Task: estimate the r2SCAN meta-GGA result for MgZn12 in I4/mmm.
Answer: shear modulus 26 GPa and Young's modulus 71 GPa

Task: estimate the r2SCAN+rVV10 result for hexagonal KBaSb in P6_3/mmc, #194.
Answer: shear modulus 14.8 GPa and Young's modulus 37.3 GPa

Task: estimate the r2SCAN meta-GGA result for orthorhombic LaLuAl2O6 in Pmc2_1, #26.
Answer: shear modulus 121 GPa and Young's modulus 304 GPa

Task: estimate the r2SCAN meta-GGA result for tetragonal PrPd2Si2 in I4/mmm, #139.
Answer: shear modulus 62 GPa and Young's modulus 162 GPa

Task: estimate the r2SCAN meta-GGA result for tetragonal Na2LiPd4In in P4/mmm, #123.
Answer: shear modulus 25.6 GPa and Young's modulus 68.2 GPa

Q: What does r2SCAN meta-GGA give for hexagonal BaHfN2 in P6_3/mmc, #194?
A: The shear modulus is 99 GPa and the Young's modulus is 244 GPa.

Task: estimate the r2SCAN meta-GGA result for orthorhombic LuSF in Pnma, #62.
Answer: shear modulus 58 GPa and Young's modulus 145 GPa

Task: estimate the r2SCAN meta-GGA result for cubic Mg3ZrN3F in Pm-3m, #221.
Answer: shear modulus 135 GPa and Young's modulus 323 GPa

Task: estimate the r2SCAN meta-GGA result for BaHo2O4 in Pnma.
Answer: shear modulus 67 GPa and Young's modulus 171 GPa

Task: estimate the r2SCAN meta-GGA result for La4PtO5 in P-3m1.
Answer: shear modulus 39 GPa and Young's modulus 106 GPa

Q: What does GGA-PBEsol give for trigonal SrLa4Ti4O15 in P-3c1, #165?
A: The shear modulus is 82 GPa and the Young's modulus is 213 GPa.

Task: estimate the r2SCAN meta-GGA result for PbGeO3 in Pm-3m.
Answer: shear modulus 120 GPa and Young's modulus 298 GPa

Q: What does r2SCAN meta-GGA give for rhombohedral NaBi2InO6 in R3, #146?
A: The shear modulus is 49 GPa and the Young's modulus is 127 GPa.

Q: What does r2SCAN+rVV10 give for SrZn2N2 in P-3m1?
A: The shear modulus is 86 GPa and the Young's modulus is 209 GPa.

Task: estimate the r2SCAN meta-GGA result for half-Heusler ZrPdSn.
Answer: shear modulus 61.8 GPa and Young's modulus 160 GPa

Q: What does r2SCAN meta-GGA give for B2 YbAg?
A: The shear modulus is 23 GPa and the Young's modulus is 60 GPa.

Q: What does r2SCAN meta-GGA give for tetragonal Li3NbS4 in I-42m, #121?
A: The shear modulus is 12.5 GPa and the Young's modulus is 33.1 GPa.

As measured, MgSiN2 (Pna21) has a shear modulus of 113 GPa (powder) and a Young's modulus of 281 GPa (ceramic).
Q: What does r2SCAN meta-GGA give for orthorhombic MgSiN2 in Pna21?
A: The shear modulus is 113.9 GPa and the Young's modulus is 284 GPa.

Task: estimate the r2SCAN meta-GGA result for cubic Cr3TiN4 in Pm-3m, #221.
Answer: shear modulus 193.5 GPa and Young's modulus 469 GPa

Task: estimate the r2SCAN meta-GGA result for trigonal SrZnO2 in P3_121, #152.
Answer: shear modulus 33 GPa and Young's modulus 89 GPa

Q: What does r2SCAN meta-GGA give for rhombohedral CuTaO3 in R-3c, #167?
A: The shear modulus is 74 GPa and the Young's modulus is 201 GPa.

Task: estimate the r2SCAN+rVV10 result for orthorhombic Ba2Se3S in Fmm2, #42.
Answer: shear modulus 19.1 GPa and Young's modulus 49.8 GPa

Q: What does r2SCAN meta-GGA give for weberite-type La3TaO7?
A: The shear modulus is 72 GPa and the Young's modulus is 183 GPa.

In the lab, HfO2 (P21/c) shows a shear modulus of 109.2 GPa (powder, sonic resonance at room temperature). In the lab, HfO2 (monoclinic, P21/c) shows a Young's modulus of 240 GPa (298 K).
Q: What does r2SCAN meta-GGA give for orthorhombic HfO2 in Pbcn, #60?
A: The shear modulus is 82.8 GPa and the Young's modulus is 217 GPa.

Task: estimate the r2SCAN meta-GGA result for Lu2O2S in P-3m1.
Answer: shear modulus 76 GPa and Young's modulus 193 GPa

Task: estimate the r2SCAN meta-GGA result for hexagonal Al4SiC4.
Answer: shear modulus 136 GPa and Young's modulus 325 GPa

Task: estimate the r2SCAN meta-GGA result for tetragonal Co4BeGaSi2 in P4/mmm, #123.
Answer: shear modulus 120.5 GPa

Task: estimate the r2SCAN+U result for tetragonal MnF4 in P4_32_12, #96.
Answer: shear modulus 3 GPa and Young's modulus 6 GPa

Task: estimate the r2SCAN meta-GGA result for GeF3 in P21/c.
Answer: shear modulus 13 GPa and Young's modulus 33 GPa

Task: estimate the r2SCAN meta-GGA result for monoclinic Li4(BH4)Cl3 in Cc, #9.
Answer: shear modulus 8.9 GPa and Young's modulus 23.6 GPa

Task: estimate the r2SCAN+rVV10 result for rhombohedral LiSnBr3 in R3c, #161.
Answer: shear modulus 5.7 GPa and Young's modulus 15.4 GPa

Q: What does r2SCAN+U give for tetragonal K2NiF5 in P4/mmm, #123?
A: The shear modulus is 16 GPa and the Young's modulus is 41 GPa.